Calculated properties

monoclinic Si7Ge2C2Sn3 (space group Cm) was studied in HSEsol (remark: doubtful: the step to a band edge, which was taken from another method's bands, may not hold here), where its calculated band-gap energy equals 0.00 eV.

The (110) surface plane of cubic VNiSi (vanadium nickel silicide) (space group F-43m) (3.8 Å thick film) was studied in DFT-PBE (remark: doubtful: it includes the strain energy of another functional's geometry), where its surface energy σ equals 2.12 J/m².

Experiment gives K2PdBr4 (P4/mmm) an optical gap of 1.82 eV (single crystal, 8 K, optical absorption). Within HSE03, tetragonal potassium tetrabromopalladate(II) (space group P4/mmm) (remark: doubtful) is found to have a calculated maximum bandgap in the neighbourhood of the Fermi energy of 2.350 eV.

The (11-20) surface plane of hexagonal In2SrSbP (space group P63mc) (6.6 Å thick film) was studied in DFT-PBE, where its WF equals 3.96 eV.

A neutral vacancy on the Ge sublattice (VGe) (next to 3 Se and 3 Te) in trigonal SnGe2SeTe2 (space group P3m1) (pure-element reservoirs, 24-atom supercell) was studied in PET-MAD-S 1.6 (machine-learned potential) (remark: doubtful: it includes the strain energy of another functional's geometry), where its defect formation enthalpy ΔHf equals 0.06 eV.

A freestanding sheet of rhombohedral GaInSeTe (space group R3m) (number of layers: 1) was studied in DFT (r2SCAN) (remark: doubtful: it includes the strain energy of another functional's geometry), where its formation energy from the elements equals -0.54 eV atom⁻¹.

Y3LuAl2O9 (space group P31m) was studied in DFT-PBE (remark: doubtful: the cell and its end members may not have kept one structure), where its energy relative to the composition-weighted average of YLuO3 and YAlO3 in their P3m1 forms equals -70.07 meV atom⁻¹.

Within DFT-PBE, a neutral vacancy on the Ag sublattice (VAg) in rhombohedral AgAl intermetallic (space group R-3m) (periodic cell with 32 atoms) is found to have a mean density of states in a window of roughly ±0.4 eV centred on EF of 0.351 states/eV per atom.

As measured, bulk SnS2 (CdI2 type (C6), P-3m1) has a smallest direct gap of 2.88 eV (direct transition, optical absorption). A freestanding sheet of 2H-tin disulfide (3-layer) was studied in hybrid DFT (HSE06), where its calculated minimum direct energy gap equals 2.557 eV.

Within DFT-PBEsol, the (001) surface of NiAu (space group C2/m) (12.9 Å film) is found to have a magnetization M of 0.23 μB/atom.

Experimentally, As (R-3m) has a bulk modulus of 63.1 GPa (298 K). Within DFT-PBE, cubic arsenic (space group Pm-3m) is found to have a bulk modulus K of 78 GPa.

The (100) surface plane of orthorhombic TaTiSiGe (space group Pmn21) (5.2 Å thick film) was studied in revPBE, where its mean density of states in a window of roughly ±0.2 eV centred on EF equals 0.901 states/eV per atom.

Experimentally, KInTe2 (I4/mcm) has a volume of 33.78 Å³/atom (296 K, diffraction). tetragonal KInTe2 (potassium indium telluride) (space group I4/mcm) was studied in DFT-PBEsol, where its mean atomic volume equals 33.0 Å³ per atom.

Within WC, a substitutional Al impurity at the Ge site (AlGe) (site 2 of 2) in trigonal Pt2Ge (platinum germanide) (space group P31m) (1 of 9 replaced) (remark: doubtful: it includes the strain energy of another functional's geometry) is found to have a substitution energy of -1.23 eV.

A sheet of 3R-MoS2 (space group R3m) (2 layers) was studied in r²SCAN+D3(BJ), where its cleavage energy Ecl equals 0.46 J/m².

A substitutional N impurity at the O site (NO) (site 2 of 3) in monoclinic cadmium orthotellurate (space group P21/c) (8.33% N-doped) was studied in HSE06@PBE (remark: doubtful), where its calculated maximum bandgap in the neighbourhood of the Fermi energy equals 1.666 eV.

Within DFT-PBEsol, the (110) surface plane of tetragonal MnCo3 intermetallic (space group P4/mmm) (5.9 Å thick film) is found to have a nearest-neighbor distance averaged over all atoms of 2.361 Å, a film thickness t from the outermost nuclear positions of 4.178 Å and a minimum nearest-neighbour distance of 2.321 Å.

Within DFT (LDA), a freestanding sheet of orthorhombic W2Se3Te (space group Pmc21) (number of layers: 1) (remark: doubtful) is found to have an ionisation energy of 5.42 eV.

The (110) surface plane of tetragonal Ti2PtAu intermetallic (space group P4/mmm) (6.0 Å thick film) was studied in WC (remark: doubtful: it includes the strain energy of another functional's geometry), where its surface energy σ equals 2.06 J/m².

Within revPBE+D3(BJ), the (111) surface plane of L12 SnMg3 (10.3 Å thick film) is found to have a WF of 3.97 eV.

Within PET-OMat-S (machine-learned potential), the (100) surface plane of orthorhombic TiVO4 (titanium vanadium oxide) (space group Cmmm) (12.9 Å thick film) is found to have a surface energy σ of 0.28 J/m².

When Pd3P2S8 (P-3m1) is measured, the band gap is 2.0 eV (trigonal layered kagome, single crystal, optical transmittance). Within r²SCAN+rVV10, trigonal palladium thiophosphate (space group P-3m1) is found to have a calculated maximum bandgap in the neighbourhood of the Fermi energy of 1.633 eV and a calculated gap between the highest occupied and lowest unoccupied levels of 1.633 eV.

The (10-10) surface plane of δ′-niobium nitride (10.2 Å thick film) was studied in DFT-PBEsol, where its surface energy σ equals 2.61 J/m².

Tl6NbAsSe8 (space group P-43m) was studied in DFT-PBE, where its hole eff. mass (directional harmonic avg.) equals 1.063 m_0, its maximum zone-centre vibrational frequency of the computational cell equals 305.3 cm-1 and its energy relative to the composition-weighted average of Tl3AsSe4 and Tl3NbSe4 in their I-43m forms equals 3.891 meV atom⁻¹.